| compound | symmetry | case | method | remark | result | experiment |
|---|---|---|---|---|---|---|
| PdHfSrAs2 | I-4m2, tetragonal | with the lattice vectors of SrHfNiAs2 | r2SCAN+rVV10 | - | theoretical band gap 0.0 eV | - |
| InAgTe2O8 | C2/m, monoclinic | - | PET-MAD-S 1.6 (machine-learned potential) | doubtful: it relaxed to a cell whose proportions differ from the given one's by over 8% | lowest optical phonon at the zone centre (negative if imaginary) 57.27 cm⁻¹ | - |
| Au2HfCa | P4/mmm, tetragonal | - | PBEsol | without LO-TO splitting | top optical phonon 195 cm-1 | - |
| InMg2Sr | F-43m, cubic | - | HISS | - | lowest optical phonon at the zone centre (negative if imaginary) 109.7 cm⁻¹ | - |
| BiBa2KO5 | Immm, orthorhombic | - | GW (G₀W₀@HSE06) | - | theoretical band gap 3.7 eV | - |
| HfZr4Ag | P4/mmm | - | v2-sregTM | - | density of states within about 0.2 eV of the Fermi level 1.129 states/eV per atom | - |
| NbBiO4 | C2, monoclinic | with the lattice vectors of BiVO4 | DD-r2SCANH | - | theoretical smallest direct gap 5.767 eV; median energy of the optical transitions 9.486 eV | unstrained NbBiO4 (P-1): band gap = 3.36 eV (powder, diffuse reflectance) |
| TiSc2N3 | Immm, orthorhombic | with the lattice vectors of Sc2ZrN3 | PBEsol | - | density of states within about 0.2 eV of the Fermi level 0.261 states/eV per atom; Drude plasma energy (mean over directions) 4.684 eV; resistivity times mean free path, ρλ (mean over directions) 13.78 10⁻¹⁶ Ω m² | - |
| SnZn3Se3Te | R3m | - | PBEsol | without LO-TO splitting | top optical phonon 220 cm-1 | - |
| TlBa2RbI6 | R3, rhombohedral | - | RS-DDH | - | theoretical band gap 5.9 eV | - |
| BiAgBaSeS2 | Pm, monoclinic | - | HSE06 | - | theoretical band gap 1.9 eV | - |
| Rh2LaP2 | I4/mmm, tetragonal | - | r2SCAN | - | density of states within about 0.2 eV of the Fermi level 0.742 states/eV per atom; Drude plasma energy (mean over directions) 4.052 eV; Drude plasma energy (in the basal plane) 3.932 eV; Drude plasma energy (along c) 4.280 eV; resistivity times mean free path, ρλ (mean over directions) 13.87 10⁻¹⁶ Ω m²; resistivity times mean free path, ρλ (in the basal plane) 13.98 10⁻¹⁶ Ω m² | - |
| tetragonal zircon VBiO4 | - | - | PET-MAD-S 1.6+D3(BJ) (machine-learned potential) | - | volume 14 Å³/atom | volume = 14.63 Å³/atom (diffraction) |
| CuCa3Sr | Pm-3m, cubic | - | r2SCAN | - | volume 39 Å³/atom | - |
| Al6AgCuW4 | C2/m, monoclinic | - | MACE-MPA-0 (machine-learned potential) | - | energy of formation 0.0 eV/atom | - |
| AlLa3O | Pm-3m, cubic | - | optB88-vdW | - | energy of formation -1.5 eV/atom | - |